According to PBE, lacunar spinel V₄GaS₈ (space group F-43m) (-1.2% uniaxial deformation along [001]) has a highest spin magnetic moment among all atomic sites of 1.207 Bohr magnetons, a strain energy per atom of 0.811 meV/atom and a tension-positive uniaxial stress of -1.163 GPa. In experiments on V4GaS8 (R3m), the ordered moment is 0.3 μB (for V, the larger of two sites' moments, at 1.5 K, by neutron diffraction, on a powder). According to SevenNet-l3i5 (machine-learned potential), zinc oxide (space group F-43m) has a polycrystalline shear modulus in the Voigt-Reuss-Hill approximation of 39.08 GPa, an aggregate Young's modulus Y (VRH) of 107.0 GPa, an elastic stiffness constant C11 of 161.0 GPa, an elastic stiffness constant C12 of 123.3 GPa and an elastic stiffness constant C44 of 63.38 GPa. In experiments on ZnO (P63mc), the shear modulus is 44.2 GPa and the Young's modulus is 122 GPa (single crystal). According to r2SCAN, H1 Li1 O6 V2 (space group R3) (same cell size and shape as LiHNb₂O₆) has a calculated lowest direct band-gap energy E_dir of 2.887 eV. According to vdW-DF-cx, fluorite-type tin dioxide has a bulk modulus of 190 GPa. In the lab, SnO2 (rutile, P42/mnm) shows a bulk modulus of 203 GPa. According to PBE, a sheet of Sc2SeTe2 has a formation energy per atom of -1.33 eV atom⁻¹. At the MACE-MPA-0 (machine-learned potential) level, Ca1 Si1 V1 (space group P4/nmm) (remark: without LO-TO splitting) shows an ω_max(Γ) of 267 cm-1. At the r2SCAN level, Ag1 Br1 In1 P1 (space group P2/m) (at a pressure of 1.5 GPa) shows a volume per atom of 22.1 Å^3/atom. At the PBEsol level, silver chromium disulfide (space group C2/m) (+2.4% (001) biaxial strain) shows a unit-cell edge length a of 15.12 angstrom, a cell length b of 3.516 angstrom, a cell parameter along the c axis of 5.647 angstrom, a ρ_calc of 5.062 g/cm³, an average nearest-neighbor distance of 2.364 angstrom and a smallest first-neighbour distance of sulfur of 2.357 angstrom. According to optB88-vdW, C1 F5 Y3 (space group P-62m) has an effective mass of electrons of 0.60 m_e. At the PBEsol level, Cr1 Mn2 Ni3 P3 (space group Amm2) (-1% (010) biaxial strain) shows a volume per atom of 11.0 Å^3/atom. At the AM05 level, scandium aluminate (space group R32) (+1.5% equibiaxial strain in (11-20), other strain components zero) shows a calculated lowest direct band-gap energy E_dir of 4.400 eV. At the r2SCAN level, YVO4 (space group I41/amd) shows a calculated gap between occupied and unoccupied bands at the sampled k-points (may overestimate the band gap, reported as 0 below 0.1 eV) of 3.07 eV. At the PBEsol level, Ge2N2O (space group Cc) (+1% uniaxial strain along [010]) shows a distance from germanium to the furthest atom in its first coordination sphere of 1.861 angstrom. According to rVV10, Se4 Ta1 W1 (space group P-6m2) (same cell size and shape as TaWS₄) has an average nearest-neighbor distance of 2.561 angstrom and a mean Se-site bond distance (CN = 3) of 2.561 angstrom. At the GFN1-xTB (tight binding) level, Co2 Ni2 Ru1 Si10 (space group R-3m) (+2% (0001) biaxial strain) shows a volume per atom of 14.9 Å^3/atom. At the BLYP level, Al1 Mg14 Sb1 (space group P-6m2) (-3.6% equibiaxial strain in (10-10), other strain components zero) shows a calculated energy band gap of 0.00 eV.